DFT results

We ran PBE0@PBE on Li7SbO6 in R3 and found that its theoretical direct band gap is 6.338 eV.
We ran LAK on B5Sb3As2 in Imm2 and found that its hole effective mass (harmonic mean over directions) is 0.230 m₀.
When ordered Ta0.5Nb0.5VO5 in Amm2 is calculated with SevenNet-l3i5+D3(BJ) (machine-learned potential) (remark: without LO-TO splitting), the maximum zone-center phonon frequency (no LO-TO splitting) is 955 cm^-1.
When Ag4NCl in P-6m2 is calculated with r2SCAN, the theoretical bandgap energy is 0.0 eV.
We ran PET-OMat-S (machine-learned potential) on Sc2Ag5Al intermetallic in R-3m and found that its lowest zone-center optical phonon frequency (negative if imaginary) is 58.27 cm^-1.
We ran PET-OMat-S (machine-learned potential) on CsHgBr3 (cesium mercury bromide) in P63/mmc and found that its formation enthalpy is -1.1 eV/atom.
We ran LDA on ordered Hf0.25Zr0.75O2 in C222 ((100) plane strained biaxially by +3%) and found that its theoretical direct band gap is 4.085 eV.
We ran rev-vdW-DF2 on thallium in Fm-3m and found that its electronic density of states near the Fermi level (within about 0.2 eV) is 0.632 states/eV per atom and its average vF is 10.43 10⁵ m/s.
When AgCuSn intermetallic in I4/mmm (uniaxially strained by -1.2% along [110]) is calculated with PBE, the atomic volume is 19 Å3/atom.
We ran CHGNet 0.3.0 (machine-learned potential) on iron in Fm-3m and found that its atomic volume is 11 Å3/atom. In the lab, it shows a volume of 11.58 Å³/atom (diffraction).
We ran PBEsol on In2Ga3AlP6 (indium gallium aluminum phosphide) in Cm (uniaxially strained by +1.5% along [010]) and found that its strain energy Es is 1.689 meV/atom and its uniaxial tensile stress (negative in compression) is 1.660 GPa.
When HfSSe in P3m1 ((0001) plane strained biaxially by -1%) is calculated with PET-OMAD-S+D3(BJ) (machine-learned potential) (remark: without LO-TO splitting), the maximum zone-center phonon frequency (no LO-TO splitting) is 314 cm^-1.
When IrCu intermetallic in P-6m2 (-2.25% strain along [1-100], no Poisson relaxation) is calculated with PBEsol, the lowest zone-center optical phonon frequency (negative if imaginary) is 108.6 cm^-1.
When MnFe2Ni in P3m1 is calculated with PBE (remark: doubtful), the electronic density of states near the Fermi level (within about 0.2 eV) is 1.317 states/eV per atom, the average vF is 2.469 10⁵ m/s, the spin polarization near the Fermi level is -7.69 %, the max. atomic spin moment ms is 1.955 μB, the Drude plasma energy ħω_p averaged over directions is 4.952 eV and the unscreened plasma energy in the basal plane is 5.351 eV.
We ran PBE on TiNbAlC (titanium niobium aluminum carbide) in P-3m1 (uniaxially strained by -1.2% along [1-100]) (remark: doubtful: the k-mesh, or the interpolation on it, may be too coarse) and found that its electronic density of states near the Fermi level (within about 0.2 eV) is 0.308 states/eV per atom.
When β-gallium nitride (at 6 GPa) is calculated with GFN1-xTB (tight binding), the atomic volume is 12 Å3/atom. In experiments on GaN (P63mc) at ambient pressure, the volume is 11.52 Å³/atom (diffraction).
We ran MS2 on zinc-blende gallium antimonide (remark: doubtful: the result may have an error that comes from the set-up or the analysis) and found that its hardness (Vickers, empirical estimate) is 1.570 GPa, its polycrystalline P-wave velocity is 3.149 km s⁻¹, its polycrystalline transverse sound velocity is 1.365 km s⁻¹ and its Debye temperature ΘD from the average sound velocity is 150.3 K. Experiment gives GaSb (F-43m) a Knoop hardness of 4.5 GPa, a longitudinal speed of sound of 4.3 km/s, a transverse speed of sound of 2.52 km/s and a Debye temperature of 265 K (bulk value).
We ran SCAN on Ge2BiGaTe5 in P3m1 (P3m1 chemical order, 10% hetero-pairs) (remark: doubtful: it includes the strain energy of another functional's geometry) and found that its formation enthalpy is -0.1 eV/atom.
We ran PET-OMat-S (machine-learned potential) on ordered W0.75Mo0.25O3 in P4mm ((001) plane strained biaxially by -0.8%) and found that its atomic volume is 14 Å3/atom.
When InB2N3 in P3m1 (-2.4% uniaxial strain along [0001]) is calculated with HSEsol, the theoretical bandgap energy is 1.3 eV.
We ran PBEsol on Li2TiGeO5 in P4/nmm and found that its theoretical direct band gap is 3.854 eV.
When strontium nickel tungstate in I4/m is calculated with PBEsol+U (remark: not the ground state), the magnetization M is 0.2 Bohr magnetons per atom.
When Heusler VCo2Si is calculated with PET-OMat-S (machine-learned potential), the formation enthalpy is -0.4 eV/atom.
When InAlAsBi in Pm is calculated with r2SCAN, the K0 is 50 GPa.
When LaLuAl2O6 in P4/mmm (at 5 GPa) is calculated with HSE06@PBE, the theoretical bandgap energy is 5.0 eV.
We ran PBE on InAlO3 in C2/m and found that its atomic volume is 11 Å3/atom.
When NbSnC2 in P-3m1 is calculated with PBEsol, the electronic density of states near the Fermi level (within about 0.2 eV) is 0.214 states/eV per atom.
When spinel cadmium indate in Fd-3m is calculated with vdW-DF-cx, the atomic volume is 14 Å3/atom. When it is measured, the volume is 13.75 Å³/atom (diffraction).
We ran LDA on Ti3Ta2VN6 (titanium tantalum vanadium nitride) in Amm2 (remark: doubtful: it includes the strain energy of another functional's geometry) and found that its formation enthalpy is -1.8 eV/atom.
When Ba2ZrPbO6 (barium zirconium lead oxide) in P4/mmm is calculated with SevenNet-l3i5+D3(BJ) (machine-learned potential), the K0 is 132 GPa.
We ran PBE on TaNbW2S4Se4 in P-6m2 and found that its electronic density of states near the Fermi level (within about 0.4 eV) is 0.402 states/eV per atom.
We ran SevenNet-l3i5 (machine-learned potential) on ordered Hg3Sb1.5As0.5 in R-3m (remark: without LO-TO splitting) and found that its maximum zone-center phonon frequency (no LO-TO splitting) is 91 cm^-1.